We ran PET-MAD-S 1.6 (machine-learned potential) on an isolated sheet of PtTe2 (+2.25% uniaxial strain along a shortest lattice vector) and found that its energy relative to the unstrained cell is 3.563 meV/atom and its uniaxial stress, positive in tension is 1.099 N/m.
We ran PET-OMAD-S (machine-learned potential) on In3B3Sb5As [P3m1] (remark: without LO-TO splitting) and found that its highest zone-center phonon is 612 cm⁻¹.
We ran PET-MAD-S 1.6 (machine-learned potential) on Si3Sb4 [I-43d, no. 220] and found that its volume is 27.7 Å³ per atom.
We ran HSE06@PBE on GeSi2N4 [Pm, no. 6] (at 3 GPa) and found that its theoretical band gap is 5.38 eV.
When Ru2CoNiSi8 [R3m] is calculated with MACE-MPA-0 (machine-learned potential), the volume is 14.2 Å³ per atom.
We ran LAK on BiSbS3 [R3m, no. 160] (+3% uniaxial strain along [1-100]) and found that its theoretical smallest direct gap is 0.761 eV.
We ran PBE0@PBE on GeSi11 [Pmm2] and found that its theoretical smallest direct gap is 1.879 eV.
We ran SevenNet-l3i5 (machine-learned potential) on Nb3VO8 [C2/m] and found that its shear modulus (Hill average) is 67.18 GPa, its Young's modulus (Hill average) is 179.7 GPa, its Poisson's ratio (Hill average) is 0.337, its longitudinal speed of sound in a polycrystal is 7.255 km/s, its transverse speed of sound in a polycrystal is 3.595 km/s and its elastic Debye temperature is 522.1 K.
When MgMn4O5 [P3m1, no. 156] is calculated with PBE+U, the formation energy is -2.15 eV per atom.
When ordered Sn0.5Si0.5O2 [Cc, no. 9] (-0.5% uniaxial strain along [100]) is calculated with HSE06@PBE, the theoretical band gap is 4.51 eV.
We ran DFT (PBEsol) on ordered Cd0.25Zn0.75S0.5Te0.5 [Cmm2, no. 35] and found that its hole mass (harmonic mean over directions) is 0.217 m_e.
When Ga3Li [Pm-3m, no. 221] is calculated with DFT (PBEsol), the density of states within about 0.2 eV of the Fermi level is 0.343 states/eV per atom.
We ran DFT (PBEsol) on ordered Ta0.5Nb0.5N [Cm, no. 8] and found that its mean distance from the N site to its 6 nearest neighbours is 2.219 Å.
We ran PET-OMat-S+D3(BJ) (machine-learned potential) on InS [P6_3mc, no. 186] and found that its volume is 26.2 Å³ per atom. Experimentally, InS (Pnnm) has a volume of 23.29 Å³/atom (diffraction).
When Ta3SbO10 [Pm, no. 6] is calculated with DFT-LDA (remark: doubtful: it includes the strain energy of another functional's geometry), the formation energy is -2.74 eV per atom.
When an isolated sheet of WSSe is calculated with DFT-LDA (remark: doubtful), the ionization energy is 6.05 eV.
When Mo4Mn6Fe7C5 [Cm, no. 8] is calculated with DFT (PBE), the lattice constant a is 10.82 Å, the lattice constant b is 7.513 Å, the lattice constant c is 6.525 Å and the β of the conventional cell is 120.4 °.
When Cu [Im-3m, no. 229] is calculated with DFT-LDA, the lattice constant a is 2.804 Å, the density is 9.568 g/cm³, the mean distance to the nearest neighbour is 2.429 Å and the shortest distance from Cu to another atom is 2.429 Å. Measurements on Cu (Fm-3m) find a density of 8900 kg/m³ (300 K).
We ran PET-OMat-S (machine-learned potential) on ordered Y3Sc0.5In0.5N4 [C2/m, no. 12] and found that its lowest optical phonon at the zone centre (negative if imaginary) is 89.56 cm⁻¹.
When RuNi3 [Pmmn, no. 59] (+2.25% shear strain between [001] and [100]) is calculated with CHGNet 0.3.0 (machine-learned potential), the energy relative to the unstrained cell is 0.837 meV/atom and the shear stress is 1.104 GPa.
When WMoS4 [P-6m2] (+5.4% shear strain between [1-100] and [0001]) is calculated with DFT (r2SCAN), the hole mass (harmonic mean over directions) is 0.646 m_e.
When La2Zr2O7 pyrochlore is calculated with DFT-LDA (remark: doubtful), the hole mass (harmonic mean over directions) is 0.801 m_e.
When PbMnSiO4 [Pnma] is calculated with PBE+U, the volume is 14.7 Å³ per atom.
We ran PET-OMat-S (machine-learned potential) on Co3NiB2 [Fmm2, no. 42] and found that its volume is 8.7 Å³ per atom.